First-principles data

ordered Si$_{0.5}$Sn$_{0.5}$ (Pmma, orthorhombic), ε$_{biax}$ = -3.6% in the (100) plane
functional: PET-MAD-S 1.6 (machine-learned potential)
volume: 25.8 Å³/atom

NbMoSe$_2$S$_2$ (P-6m2, hexagonal)
functional: LDA
density of states within about 0.4 eV of the Fermi level: 0.398 states/eV per atom
energy relative to the P3m1 order with 40% unlike pairs: 4.141 meV/atom

CdCl2 (R-3m), +1% biaxial strain in the (0001) plane
functional: revPBE+D3(BJ)
remark: doubtful
hole mass (harmonic mean over directions): 1.256 m_e

Nb$_3$W$_3$Zn$_4$ (Amm2, orthorhombic)
functional: PET-OMAD-S (machine-learned potential)
shear modulus (Hill average): 68.79 GPa
Young's modulus (Hill average): 185.6 GPa

MnP-type nickel monosilicide, ε$_{biax}$ = +2.4% in the (001) plane
functional: MACE-MPA-0 (machine-learned potential)
volume: 12.3 Å³/atom
measured: unstrained NiSi (Pnma): volume = 12.09 Å³/atom (diffraction)

vacancy-ordered double perovskite rubidium hexachlorostannate
functional: PBE
volume: 31.6 Å³/atom
measured: volume = 28.94 Å³/atom (diffraction)

Nb$_3$W$_3$C$_2$N$_4$ (Cm, monoclinic), ε$_{biax}$ = +0.75% in the (001) plane
functional: r2SCAN
density of states within about 0.4 eV of the Fermi level: 0.152 states/eV per atom
energy relative to the unstrained cell: 2.657 meV/atom
mean in-plane stress, positive in tension: 5.355 GPa

ordered Sn$_{0.25}$Si$_{0.25}$Ge$_{0.5}$ (R3m, rhombohedral), ε$_{biax}$ = -2% in the (0001) plane
functional: PBE
volume: 25.3 Å³/atom

RuCoPtSi$_6$ (Imm2, orthorhombic), ε$_{biax}$ = +0.75% in the (100) plane
functional: PBEsol
volume: 14.4 Å³/atom

HfTi$_2$VO$_8$ (P-4m2, tetragonal)
functional: PBEsol
volume: 11.7 Å³/atom

Ta$_4$CrC$_5$ (R-3m, rhombohedral), ε$_{biax}$ = -1.5% in the (10-10) plane
functional: PBEsol
lattice constant a: 3.137 Å
lattice constant c: 36.66 Å
density: 13.50 g/cm³
mean distance to the nearest neighbour: 2.154 Å
shortest distance from C to its first shell of neighbours: 2.078 Å
longest distance from C to its first shell of neighbours: 2.233 Å

LuScSi$_2$O$_7$ (C2, monoclinic), ε$_{biax}$ = +3.6% in the (100) plane
functional: r2SCAN
energy relative to the unstrained cell: 22.56 meV/atom
mean in-plane stress, positive in tension: 8.366 GPa

SrCd$_2$CO (P3m1, trigonal)
functional: SevenNet-l3i5 (machine-learned potential)
energy of formation: -0.30 eV/atom

WRu (P4/mmm)
functional: revPBE
density of states within about 0.2 eV of the Fermi level: 0.955 states/eV per atom
mean Fermi velocity: 6.203 10⁵ m/s

α-tungsten trioxide (P4/ncc, tetragonal)
functional: HSE06@PBE
calculated band gap: 2.62 eV
measured: WO3 (P21/c): band gap = 2.7 eV (n-type)

TaSiC$_2$ (P3m1, trigonal)
functional: PBE
density of states within about 0.4 eV of the Fermi level: 0.355 states/eV per atom

BaSr2Sn3O9 (P4/mmm), +1.6% uniaxial strain along [110]
functional: PBEsol
volume: 13.7 Å³/atom

ordered HgS$_{0.5}$Te$_{0.5}$ (P3m1, trigonal), ε$_{biax}$ = +2% in the (0001) plane
functional: r2SCAN
strain normal to the (0001) plane: -1.652 %

Sn$_4$GeS$_3$Te$_2$ (R3m, rhombohedral)
functional: r2SCAN
energy of formation: -0.26 eV/atom

RbYV$_2$O$_6$ (P4/mmm, tetragonal)
functional: PET-OMat-S (machine-learned potential)
lowest optical phonon at the zone centre (negative if imaginary): -177.4 cm⁻¹

erbium niobate (I-4m2, tetragonal), ε$_{biax}$ = +4.5% in the (001) plane
functional: r2SCAN
net moment: 0.50 μB/atom

cesium monoantimonide (P6$_3$/mmc, hexagonal)
functional: revTPSS
remark: doubtful: it includes the strain energy of another functional's geometry
energy of formation: 0.60 eV/atom

SbBN2 (Amm2)
functional: vdW-DF-C09
remark: doubtful: it includes the strain energy of another functional's geometry
energy of formation: -0.43 eV/atom

BiSbSe2Te (R3m)
functional: PET-OMat-S+D3(BJ) (machine-learned potential)
remark: without LO-TO splitting
top optical phonon: 182 cm-1
measured: highest zone-centre phonon = 186.6 cm⁻¹ (5 K, polarised Raman scattering)

SrMn2As2 (P-3m1), spins alternating (11-20) planes
functional: HSE06
largest spin moment on one atom: 4.216 μB
measured: SrMn2As2 (trigonal CaAl2Si2-type, P-3m1): ordered moment = 3.6 μB (for Mn, neutron diffraction)

CoNi$_3$ (R-3m, rhombohedral), ε$_{biax}$ = -1.5% in the (0001) plane
functional: PBEsol
lattice constant a: 2.408 Å
lattice constant c: 24.26 Å
density: 9.606 g/cm³
mean distance to the nearest neighbour: 2.408 Å
shortest distance from Ni to its first shell of neighbours: 2.408 Å
longest distance from Ni to its first shell of neighbours: 2.465 Å

ordered LiCl$_{0.8}$Br$_{0.2}$ (Immm, orthorhombic), ε$_{biax}$ = +1.2% in the (010) plane
functional: HSE06@PBE
calculated band gap: 6.79 eV

HfPbCSn (P3m1)
functional: PBEsol
energy of formation: 0.67 eV/atom

HfSi$_2$N$_4$ (P2$_1$/m, monoclinic)
functional: GFN1-xTB (tight binding)
remark: doubtful
mean electron mass: 5.14 m_e

FeYAsS (P4/nmm, tetragonal), ferromagnetic
functional: WC
remark: doubtful: it includes the strain energy of another functional's geometry
energy of formation: -0.96 eV/atom

In$_2$GeSiO$_7$ (Cm, monoclinic), ε$_{biax}$ = +1.5% in the (100) plane
functional: PBE
calculated smallest direct gap: 2.143 eV

SnBiVO$_5$ (P-1, triclinic)
functional: PBE+U
calculated gap between filled and empty bands at the mesh's k-points, which can be wider than the band gap (0 if under 0.1 eV): 2.19 eV